At the PET-OMat-S+D3(BJ) (machine-learned potential) level, monoclinic C14H4Se12 [P21] shows a cell volume per atom of 17.2 Å³ per atom.
According to PET-MAD-S 1.6 (machine-learned potential), tetragonal FrLiHgS2 [I-4m2] has a polycrystalline shear modulus in the Voigt-Reuss-Hill approximation of 17.41 GPa, a Young's modulus (Voigt–Reuss–Hill average) of 43.10 GPa, an elastic stiffness constant C11 of 57.95 GPa, an elastic stiffness constant C12 of 9.03 GPa, an elastic stiffness constant C13 of 15.49 GPa and an elastic stiffness constant C33 of 50.55 GPa.
According to HSE06, monoclinic Ag5Ga3 [C2/m] has a theoretical band-gap energy of 0.00 eV.
At the r2SCAN+D3(BJ) level, monoclinic ordered Bi2S1.5Te1.5 [Cm] (+3% (0001) biaxial strain) shows a maximum first-shell bond length around tellurium of 3.048 Å and a lattice strain perpendicular to the (0001) planes of -3.399 %.
According to r²SCAN, tetragonal Fe2CoPt [I4/mmm] has a density of states within about 0.2 eV of the Fermi energy of 0.866 states/eV per atom, a ⟨vF⟩ of 3.664 10⁵ m/s, a spin polarization P close to the Fermi level of -69.73 % and a highest spin moment of any atom of 2.982 μB.
According to LDA, VNiGe [P-6m2] (remark: doubtful: it includes the strain energy of another functional's geometry) has an energy per atom referenced to the Pnma structure of 68.51 meV/atom.
According to optPBE-vdW, rhombohedral Rh3Zn2 [R-3m] has a ΔHf of -0.07 eV per atom.
According to rev-vdW-DF2, β-lead(II) oxide [Pbcm] (0.5 GPa) has a theoretical minimum direct band gap of 2.148 eV. Measurements on PbO (P4/nmm) at ambient pressure find a smallest direct gap of 2.84 eV (300 K, optical absorption).
According to rVV10, cubic silicon tetrachloride (SiCl4) [I-43m] (2 GPa) has a cell volume per atom of 26.9 Å³ per atom.
At the GW (G0W0 from r2SCAN) level, triclinic C6H12S2 [P-1] shows a theoretical band-gap energy of 4.93 eV.
According to PBEsol+DMFT, monoclinic NbSnPt2S8 [P2/m] has a theoretical band-gap energy of 0.00 eV.
At the r²SCAN level, rhombohedral ordered Sn0.5Ge1.5C3 [R3m] shows a ΔHf of 1.05 eV per atom.
According to LMBJ, orthorhombic Cd7HgSeTe7 [Pmm2] has an electron effective mass m* of 0.14 m0.
At the PBEsol+SOC level, CrRh2Pb [I4/mmm] (-1% biaxial strain in the (001) plane) shows a theoretical band-gap energy of 0.00 eV.
According to r²SCAN, monoclinic YbFe2O4 [C2/m] has a unit cell dimension a of 5.853 Å, a unit-cell parameter b of 3.370 Å, a c-axis lattice parameter of 8.774 Å, a crystal density of 6.878 g/cm3, a mean nearest-neighbour distance of 1.908 Å and a conventional unit cell angle β of 103.4 degrees.
At the SevenNet-0 (machine-learned potential) level, NiAu5Ag2 [I4/mmm] shows a B0 of 123 GPa.